Calculated properties

When TlMoF6 [C2/m] is calculated with r2SCAN+U, the cell volume per atom is 16.6 Å³ per atom.

Experiment gives CuFeO2 (R-3m) a volume of 11.41 Å³/atom (diffraction). We ran r2SCAN on delafossite CuFeO2 [R-3m] and found that its cell volume per atom is 11.3 Å³ per atom.

We ran r2SCAN on ThMn12-type YFe12 and found that its cell volume per atom is 13.2 Å³ per atom.

We ran r2SCAN on K2PbP4O12 [I4/mcm] (non-spin-polarized) and found that its cell volume per atom is 14.4 Å³ per atom.

We ran r2SCAN on TiMnFeSi [F-43m] and found that its cell volume per atom is 11.5 Å³ per atom.

We ran r2SCAN on CoPd2Se4 [C2/m] and found that its cell volume per atom is 18.3 Å³ per atom.

In the lab, CePtSi2 (Cmcm) shows a volume of 18.99 Å³/atom (diffraction). We ran r2SCAN on CePtSi2 [Cmcm] and found that its cell volume per atom is 19.1 Å³ per atom.

When Ta7Co4B7Te2 [Cm] is calculated with r2SCAN+rVV10, the cell volume per atom is 13.1 Å³ per atom.

In the lab, MnCoGa2 (Fm-3m) shows a volume of 12.47 Å³/atom (diffraction). When MnCoGa2 [I4/mmm] is calculated with r2SCAN, the cell volume per atom is 13.2 Å³ per atom.

We ran r2SCAN+rVV10 on TlLaTe4 [P4/nbm] and found that its cell volume per atom is 34.8 Å³ per atom.

We ran HSE06 on TlAuI2 [C2/m] and found that its cell volume per atom is 48.0 Å³ per atom.

We ran r2SCAN+U on Li2Mn2(SO4)3 [Cm] and found that its cell volume per atom is 12.5 Å³ per atom.

When ZrSnB2 [P3m1] is calculated with r2SCAN, the cell volume per atom is 14.6 Å³ per atom.

When beta-Nb2C [P-31m] is calculated with r2SCAN+rVV10, the cell volume per atom is 14.0 Å³ per atom.

We ran r2SCAN on U2MnSi3 [Pmm2] and found that its cell volume per atom is 18.8 Å³ per atom.

We ran r2SCAN on VRh3Ge2 [Pmc21] and found that its cell volume per atom is 14.3 Å³ per atom.

When NiMn2OsO6 [P1] is calculated with r2SCAN+U, the cell volume per atom is 10.6 Å³ per atom.

When Cs4SnSeCl4 [C2/m] is calculated with r2SCAN+rVV10, the cell volume per atom is 36.2 Å³ per atom.

We ran optB86b-vdW on AcCl2F [C2/m] and found that its cell volume per atom is 23.3 Å³ per atom.

We ran PBE on Lu2FeP2 [Pn-3m] and found that its cell volume per atom is 19.4 Å³ per atom.

When Cs4NiO5 [P-1] is calculated with r2SCAN+U, the cell volume per atom is 24.6 Å³ per atom.

When Ac3CmSb4 [I4/mmm] is calculated with r2SCAN, the cell volume per atom is 37.6 Å³ per atom.

When CrOsBr8 [C2] is calculated with r2SCAN+rVV10, the cell volume per atom is 27.8 Å³ per atom.

When BaCrHO2 [Cm] is calculated with r2SCAN, the cell volume per atom is 13.1 Å³ per atom.